Calculated properties

the dysprosium aluminum oxide DyAlO<sub>3</sub> (R-3c) was studied in HSE06, where its magnetization M equals 1.00 μB/atom.
Within AM05, the manganese rhodium bismuth antimonide Mn<sub>2</sub>Rh<sub>2</sub>BiSb (P-4m2) is found to have a magnetization M of 1.17 μB/atom.
Ni2GeO4 (Fd-3m) (+1% biaxial strain in the (001) plane) was studied in mTASK, where its magnetization M equals 0.57 μB/atom.
Within HISS, intermetallic Ta<sub>6</sub>Cr<sub>2</sub>MoCo<sub>3</sub> (Immm) is found to have a magnetization M of 0.29 μB/atom.
L21 MnFe2Ga (Fm-3m) was studied in WC (remark: not the ground state; doubtful: the result may owe much to the strain of another method's geometry), where its magnetization M equals 1.25 μB/atom.
Within r2SCAN+rVV10, MoFeCoSi (F-43m) is found to have a magnetization M of 0.71 μB/atom.
Within PBEsol+SOC, MnCN<sub>2</sub> (P-6m2) is found to have a magnetization M of 0.00 μB/atom.
Within r2SCAN+SOC, the vanadium nickel silicide VNi<sub>2</sub>Si<sub>2</sub> (I4/mmm) is found to have a magnetization M of 0.22 μB/atom.
Within r2SCAN, Ti3AuRh2 (P4/mmm) is found to have a magnetization M of 0.30 μB/atom.
intermetallic PtPdNi<sub>4</sub> (F-43m) (on the lattice of MnPdNi4) was studied in HSE06, where its magnetization M equals 0.58 μB/atom.
Within LDA (VWN), intermetallic FeIr<sub>3</sub> (P4/mmm) (+3.6% biaxial strain in the (110) plane) is found to have a magnetization M of 0.00 μB/atom.
Mg<sub>4</sub>Mn<sub>4</sub>Si<sub>3</sub>Ge (I4mm) (+1.5% uniaxial strain along [110]) was studied in PBEsol (remark: not the ground state), where its magnetization M equals 0.56 μB/atom.
MgMn<sub>3</sub>Se<sub>3</sub>Te (P3m1) was studied in v2-sregTM (remark: not the ground state), where its magnetization M equals 1.87 μB/atom.
Within revM11, K<sub>2</sub>CrOCl<sub>5</sub> (Cm) is found to have a magnetization M of 0.11 μB/atom.
Within TM, intermetallic MnFe<sub>2</sub>Co<sub>3</sub> (P4/mmm) (+2.4% biaxial strain in the (110) plane) is found to have a magnetization M of 2.32 μB/atom.
intermetallic Mn<sub>3</sub>Pt<sub>2</sub> (P4/mmm) (+2% uniaxial strain along [100]) was studied in AM05 (remark: not the ground state; doubtful), where its magnetization M equals 1.82 μB/atom.
Sr<sub>2</sub>Cr<sub>2</sub>OS<sub>2</sub>F<sub>2</sub> (I4/mmm) (at 12 GPa) was studied in r2SCAN, where its magnetization M equals 0.86 μB/atom.
intermetallic V<sub>2</sub>Co<sub>3</sub>Al (P4/mmm) was studied in r2SCAN, where its magnetization M equals 0.69 μB/atom.
Sr<sub>2</sub>Na<sub>2</sub>NiO<sub>2</sub>Se<sub>2</sub> (I4/mmm) was studied in AM05, where its magnetization M equals 0.09 μB/atom.
intermetallic MnCo<sub>3</sub> (R-3m) was studied in r2SCAN, where its magnetization M equals 2.29 μB/atom. When Co0.75Mn0.25 (alloy, Fm-3m) is measured, the saturation moment per atom is 0.5 μB (magnetisation).
Within optB88-vdW, L12 Ni<sub>3</sub>Fe is found to have a magnetization M of 1.15 μB/atom. In experiments on it, the saturation moment per atom is 1.183 μB (magnetic induction).
the niobium cobalt sulfide NbCo<sub>3</sub>S<sub>4</sub> (P-43m) was studied in LDA (remark: not the ground state), where its magnetization M equals 0.69 μB/atom.
Within r2SCANh, the calcium magnesium vanadium iodide CaMgVI<sub>6</sub> (P312) (-1% biaxial strain in the (0001) plane) is found to have a magnetization M of 0.33 μB/atom.
Within r2SCAN, the calcium vanadium oxide Ca<sub>5</sub>VO<sub>6</sub> (C2/m) (+2% uniaxial strain along [010]) (remark: not the ground state) is found to have a magnetization M of 0.25 μB/atom.